Compound & Space group & Case & Theory & Result & expt. \\
\hline
H$_{2}$Mn$_{3}$O$_{16}$P$_{4}$Sr$_{2}$ & P2$_{1}$/c & temperature: 300 K & r2SCAN+U & κ$_{L}$ 1.1 W/m·K; lattice thermal conductivity κ$_{l}$ in the absence of isotopic disorder 1.1 W/m·K; κ$_{L}$ at 100 nm grain size 1.1 W/m·K; lattice contribution to the thermal diffusivity 0.51 mm²/s; isochoric heat capacity per unit volume 2.23 MJ/(m³ K); specific-heat-weighted anharmonic phonon linewidth in percent of frequency 5.3 & - \\
Rb3CrCl6 & R-3c & at 300 K & r2SCAN+U+rVV10 & κ$_{L}$ 0.73 W/m·K; lattice thermal conductivity κ$_{l}$ in the absence of isotopic disorder 0.74 W/m·K; κ$_{L}$ at 100 nm grain size 0.60 W/m·K; lattice contribution to the thermal diffusivity 0.57 mm²/s; isochoric heat capacity per unit volume 1.28 MJ/(m³ K); specific-heat-weighted anharmonic phonon linewidth in percent of frequency 4.5 & - \\
Pd2SnO6 & C2/m & at 300 K & r2SCAN+rVV10 & κ$_{L}$ 49 W/m·K; lattice thermal conductivity κ$_{l}$ in the absence of isotopic disorder 53 W/m·K; κ$_{L}$ at 100 nm grain size 25 W/m·K; lattice contribution to the thermal diffusivity 19 mm²/s; isochoric heat capacity per unit volume 2.53 MJ/(m³ K); specific-heat-weighted anharmonic phonon linewidth in percent of frequency 0.51 & - \\
Cu2ZrTeSeS & C2/m & at 300 K & r2SCAN & κ$_{L}$ 2.2 W/m·K; lattice thermal conductivity κ$_{l}$ in the absence of isotopic disorder 2.2 W/m·K; κ$_{L}$ at 100 nm grain size 1.5 W/m·K; lattice contribution to the thermal diffusivity 1.3 mm²/s; isochoric heat capacity per unit volume 1.68 MJ/(m³ K); specific-heat-weighted anharmonic phonon linewidth in percent of frequency 3.1 & - \\
Cu2V2O7 & P-1 & at 600 K & r2SCAN & lattice thermal conductivity along the a axis 2.1 W/m·K; b-axis lattice thermal conductivity 1.5 W/m·K; κ$_{L}$,c 1.7 W/m·K & - \\
AsGaS3Se & P1, No. 1 & at 600 K & r2SCAN+rVV10 & lattice thermal conductivity along the a axis 1.5 W/m·K; b-axis lattice thermal conductivity 1.5 W/m·K; κ$_{L}$,c 2.0 W/m·K & - \\
wurtzite BeSe & P6$_{3}$mc & temperature: 600 K & r2SCAN & κ$_{L}$ 41 W/m·K; lattice thermal conductivity κ$_{l}$ in the absence of isotopic disorder 58 W/m·K; κ$_{L}$ at 100 nm grain size 22 W/m·K; lattice contribution to the thermal diffusivity 18 mm²/s; isochoric heat capacity per unit volume 2.26 MJ/(m³ K); specific-heat-weighted anharmonic phonon linewidth in percent of frequency 0.73 & - \\
Br$_{6}$CrRh & C2 & temperature: 300 K & r2SCAN+U+rVV10 & κ$_{L}$ 4.2 W/m·K; lattice thermal conductivity κ$_{l}$ in the absence of isotopic disorder 4.2 W/m·K; κ$_{L}$ at 100 nm grain size 2.8 W/m·K; lattice contribution to the thermal diffusivity 2.8 mm²/s; isochoric heat capacity per unit volume 1.50 MJ/(m³ K); specific-heat-weighted anharmonic phonon linewidth in percent of frequency 0.86 & - \\
MgO$_{8}$P$_{2}$Sn & C2/m & temperature: 300 K & r2SCAN & κ$_{L}$ 8.1 W/m·K; lattice thermal conductivity κ$_{l}$ in the absence of isotopic disorder 8.2 W/m·K; κ$_{L}$ at 100 nm grain size 5.4 W/m·K; lattice contribution to the thermal diffusivity 3.5 mm²/s; isochoric heat capacity per unit volume 2.34 MJ/(m³ K); specific-heat-weighted anharmonic phonon linewidth in percent of frequency 1.6 & - \\
As$_{2}$BFeO$_{6}$ & C2/c & temperature: 300 K & r2SCAN+U+rVV10 & lattice thermal conductivity along the a axis 1.8 W/m·K; b-axis lattice thermal conductivity 2.4 W/m·K; κ$_{L}$,c 6.0 W/m·K & - \\
Ba3ScRhO6 & R-3c & at 600 K & r2SCAN & κ$_{L}$ 3.1 W/m·K; lattice thermal conductivity κ$_{l}$ in the absence of isotopic disorder 3.1 W/m·K; κ$_{L}$ at 100 nm grain size 2.6 W/m·K; lattice contribution to the thermal diffusivity 1.2 mm²/s; isochoric heat capacity per unit volume 2.57 MJ/(m³ K); specific-heat-weighted anharmonic phonon linewidth in percent of frequency 3.4 & - \\
CrCsO7P2 & P2_1/c, No. 14 & at 600 K & r2SCAN+U & lattice thermal conductivity along the a axis 1.1 W/m·K; b-axis lattice thermal conductivity 1.1 W/m·K; κ$_{L}$,c 1.3 W/m·K & - \\
La$_{2}$MnO$_{6}$Ti & P2$_{1}$/c & temperature: 600 K & r2SCAN+U & κ$_{L}$ 2.0 W/m·K; lattice thermal conductivity κ$_{l}$ in the absence of isotopic disorder 2.0 W/m·K; κ$_{L}$ at 100 nm grain size 1.7 W/m·K; lattice contribution to the thermal diffusivity 0.65 mm²/s; isochoric heat capacity per unit volume 3.07 MJ/(m³ K); specific-heat-weighted anharmonic phonon linewidth in percent of frequency 7.9 & - \\
Fr2Ti2O5 & C2/m & at 600 K & r2SCAN+U & lattice thermal conductivity along the a axis 1.7 W/m·K; b-axis lattice thermal conductivity 2.0 W/m·K; κ$_{L}$,c 0.81 W/m·K & - \\
MgTi2O5 & Cmcm & at 300 K & r2SCAN & κ$_{L}$ 4.3 W/m·K; lattice thermal conductivity κ$_{l}$ in the absence of isotopic disorder 4.3 W/m·K; κ$_{L}$ at 100 nm grain size 3.6 W/m·K; lattice contribution to the thermal diffusivity 1.9 mm²/s; isochoric heat capacity per unit volume 2.31 MJ/(m³ K); specific-heat-weighted anharmonic phonon linewidth in percent of frequency 3.2 & - \\
SrSbAsO6 & P312 & at 600 K & r2SCAN & κ$_{L}$ 4.6 W/m·K; lattice thermal conductivity κ$_{l}$ in the absence of isotopic disorder 4.6 W/m·K; κ$_{L}$ at 100 nm grain size 3.7 W/m·K; lattice contribution to the thermal diffusivity 1.7 mm²/s; isochoric heat capacity per unit volume 2.79 MJ/(m³ K); specific-heat-weighted anharmonic phonon linewidth in percent of frequency 2.2 & - \\
ordered Sn$_{0.5}$Ge$_{0.5}$S & Pmc2$_{1}$ & temperature: 600 K & r2SCAN+rVV10 & κ$_{L}$ 1.3 W/m·K; lattice thermal conductivity κ$_{l}$ in the absence of isotopic disorder 1.3 W/m·K; κ$_{L}$ at 100 nm grain size 1.1 W/m·K; lattice contribution to the thermal diffusivity 0.71 mm²/s; isochoric heat capacity per unit volume 1.80 MJ/(m³ K); specific-heat-weighted anharmonic phonon linewidth in percent of frequency 5.0 & - \\
F$_{4}$LiY & I4$_{1}$/a & temperature: 300 K & r2SCAN & lattice thermal conductivity along the a axis 5.2 W/m·K; b-axis lattice thermal conductivity 5.2 W/m·K; κ$_{L}$,c 6.8 W/m·K & thermal conductivity 5.3 W/(m K) (in the basal plane, 300 K), thermal conductivity 7.2 W/(m K) (along c, 300 K) \\
MgSnAsP & Cc & at 300 K & r2SCAN+rVV10 & lattice thermal conductivity along the a axis 12 W/m·K; b-axis lattice thermal conductivity 11 W/m·K; κ$_{L}$,c 14 W/m·K & - \\
ordered Cd$_{0.5}$Zn$_{0.5}$S & Pmc2$_{1}$ & temperature: 300 K & r2SCAN & κ$_{L}$ 11 W/m·K; lattice thermal conductivity κ$_{l}$ in the absence of isotopic disorder 12 W/m·K; κ$_{L}$ at 100 nm grain size 4.9 W/m·K; lattice contribution to the thermal diffusivity 6.5 mm²/s; isochoric heat capacity per unit volume 1.70 MJ/(m³ K); specific-heat-weighted anharmonic phonon linewidth in percent of frequency 1.1 & - \\
angelellite (As$_{2}$Fe$_{4}$O$_{11}$) & - & temperature: 600 K & r2SCAN+U & κ$_{L}$ 3.4 W/m·K; lattice thermal conductivity κ$_{l}$ in the absence of isotopic disorder 3.4 W/m·K; κ$_{L}$ at 100 nm grain size 2.8 W/m·K; lattice contribution to the thermal diffusivity 1.0 mm²/s; isochoric heat capacity per unit volume 3.36 MJ/(m³ K); specific-heat-weighted anharmonic phonon linewidth in percent of frequency 4.7 & - \\
Al$_{2}$S$_{2}$Se & I4$_{1}$md & temperature: 600 K & r2SCAN+rVV10 & lattice thermal conductivity along the a axis 2.5 W/m·K; b-axis lattice thermal conductivity 2.5 W/m·K; κ$_{L}$,c 2.4 W/m·K & - \\
CdUO4 & Cmmm & at 600 K & r2SCAN & κ$_{L}$ 4.5 W/m·K; lattice thermal conductivity κ$_{l}$ in the absence of isotopic disorder 4.5 W/m·K; κ$_{L}$ at 100 nm grain size 3.7 W/m·K; lattice contribution to the thermal diffusivity 1.6 mm²/s; isochoric heat capacity per unit volume 2.75 MJ/(m³ K); specific-heat-weighted anharmonic phonon linewidth in percent of frequency 6.2 & - \\
MgSe$_{3}$Zn$_{2}$ & Cc & temperature: 300 K & r2SCAN & lattice thermal conductivity along the a axis 12 W/m·K; b-axis lattice thermal conductivity 11 W/m·K; κ$_{L}$,c 12 W/m·K & MgSe3Zn2 (alloy, P63mc): thermal conductivity 2.287 W/(m K) (295 K, photopyroelectric calorimetry) \\
ordered CdSe$_{0.75}$S$_{0.25}$ & Pmn2$_{1}$ & temperature: 300 K & r2SCAN+rVV10 & lattice thermal conductivity along the a axis 4.4 W/m·K; b-axis lattice thermal conductivity 4.3 W/m·K; κ$_{L}$,c 4.8 W/m·K & - \\
GeO$_{3}$Tl$_{2}$ & Cmc2$_{1}$ & temperature: 300 K & r2SCAN+rVV10 & κ$_{L}$ 1.2 W/m·K; lattice thermal conductivity κ$_{l}$ in the absence of isotopic disorder 1.2 W/m·K; κ$_{L}$ at 100 nm grain size 0.93 W/m·K; lattice contribution to the thermal diffusivity 0.60 mm²/s; isochoric heat capacity per unit volume 1.93 MJ/(m³ K); specific-heat-weighted anharmonic phonon linewidth in percent of frequency 5.6 & - \\
BiNSr$_{4}$Te & I4mm & temperature: 300 K & r2SCAN+rVV10 & κ$_{L}$ 2.0 W/m·K; lattice thermal conductivity κ$_{l}$ in the absence of isotopic disorder 2.0 W/m·K; κ$_{L}$ at 100 nm grain size 1.4 W/m·K; lattice contribution to the thermal diffusivity 1.5 mm²/s; isochoric heat capacity per unit volume 1.26 MJ/(m³ K); specific-heat-weighted anharmonic phonon linewidth in percent of frequency 2.1 & - \\
Na2AgSb & Cmcm & at 300 K & r2SCAN+rVV10 & κ$_{L}$ 1.4 W/m·K; lattice thermal conductivity κ$_{l}$ in the absence of isotopic disorder 1.4 W/m·K; κ$_{L}$ at 100 nm grain size 1.1 W/m·K; lattice contribution to the thermal diffusivity 0.89 mm²/s; isochoric heat capacity per unit volume 1.57 MJ/(m³ K); specific-heat-weighted anharmonic phonon linewidth in percent of frequency 3.8 & - \\
BiIrMgO$_{6}$ & P-31c & temperature: 300 K & r2SCAN & lattice thermal conductivity along the a axis 6.3 W/m·K; b-axis lattice thermal conductivity 6.3 W/m·K; κ$_{L}$,c 2.6 W/m·K & - \\
double perovskite CrFeLa$_{2}$O$_{6}$ & P2$_{1}$/c & temperature: 300 K & r2SCAN+U & lattice thermal conductivity along the a axis 5.2 W/m·K; b-axis lattice thermal conductivity 4.4 W/m·K; κ$_{L}$,c 4.7 W/m·K & - \\
Fe$_{2}$O$_{4}$Si & Pnma & temperature: 600 K & r2SCAN+U & lattice thermal conductivity along the a axis 1.4 W/m·K; b-axis lattice thermal conductivity 3.0 W/m·K; κ$_{L}$,c 2.7 W/m·K & - \\
BaCuO$_{5}$Y$_{2}$ & Pnma & temperature: 300 K & r2SCAN & lattice thermal conductivity along the a axis 3.5 W/m·K; b-axis lattice thermal conductivity 4.6 W/m·K; κ$_{L}$,c 3.5 W/m·K & - \\